Sr2CuSbO6 (Fm-3m) was studied in r²SCAN, where its electronic DOS in a window of about ±0.2 eV centered on the Fermi energy equals 0.309 states/eV per atom and its maximum spin magnetic moment on a single atom equals 0.000 μB. In the lab, Mg0.5Zn0.5O (alloy) shows a band gap of 4.5 eV (film). Within PBEsol, MgZnO2 (Pmmn) ((010) biaxial strain, ε_∥ = +2%, ε_⊥ = 0) is found to have a computed band gap E_g of 2.05 eV. Within PBE, PbS2O5 (P21/c) (+3% biaxial strain in the (001) plane) (remark: doubtful) is found to have an electron effective mass of 1.61 m_0. Within HSE06@PBE, a sheet of Ba2SnGeSe4 (on the lattice of Ba2SnGeS4) is found to have a computed band gap E_g of 0.31 eV. A two-dimensional crystal of zirconium disulphide was studied in r²SCAN, where its ionization potential (IP) equals 6.81 eV. InAlO3 (R-3c) was studied in PBE+D3, where its heat of formation equals -2.24 eV atom⁻¹. SrVP2 (I4/mmm) was studied in optB88-vdW, where its electronic DOS in a window of about ±0.2 eV centered on the Fermi energy equals 0.584 states/eV per atom. Zn2SSe (R3m) was studied in PBEsol+U, where its hole effective mass (harmonic mean over directions) equals 0.353 m_0. Measurements on HfO2 (P21/c) find a band gap of 5.9 eV. Within HSE06@PBE, hafnium(IV) oxide (P42/nmc) is found to have a computed band gap E_g of 6.36 eV. BaCaMn2Bi4 (P4mm) (-2% isotropic strain within the (100) plane) was studied in PBE (remark: not the ground state), where its degree of spin polarisation around E_F equals -10.02 % and its maximum spin magnetic moment on a single atom equals 3.770 μB. Within PBEsol, HgCdS2 (P63mc) is found to have a K_0 of 61 GPa. In experiments on unstrained HgI (D3_1 type, I4/mmm), a = 4.933, c = 11.633 Å. In experiments on unstrained HgI (tetragonal, I4/mmm), the density is 7.7 g/cm³. moschelite (dimercury diiodide) (under uniaxial strain of +0.75% in the [100] direction) was studied in r2SCAN+D3(BJ), where its c lattice constant equals 11.77 Å, its theoretical density equals 7.573 g cm⁻³, its mean nearest-neighbour distance equals 2.696 Å, its shortest center-to-vertex distance in the Hg coordination polyhedron equals 2.626 Å, its first-shell Hg bond distance (max.) equals 2.766 Å and its average lateral strain equals -0.352 %. Experiment gives BaZrO3 (Pm-3m) at ambient pressure a Young's modulus of 243 GPa. Experiment gives BaZrO3 (cubic perovskite, Pm-3m) at ambient pressure a shear modulus of 103 GPa. cubic perovskite barium zirconium oxide (pressurized to 5 GPa) was studied in BLYP, where its G_VRH equals 95.29 GPa, its E_Hill equals 239.2 GPa, its C11 equals 311.0 GPa, its C12 equals 88.85 GPa and its C44 equals 86.02 GPa. Within PET-OMat-S (machine-learned potential), PtCoO2 (R-3m) (under uniaxial strain of +1% in the [0001] direction) is found to have a mean atomic volume of 10.5 Å3/atom. Within r²SCAN, LaFeSi (P4/nmm) (under uniaxial strain of -0.5% in the [110] direction) is found to have a mean atomic volume of 20.1 Å3/atom. SiBC (P-6m2) (keeping the GaBC lattice) was studied in LDA, where its electronic DOS in a window of about ±0.2 eV centered on the Fermi energy equals 0.283 states/eV per atom and its average electron speed at the Fermi level equals 10.00 10⁵ m/s.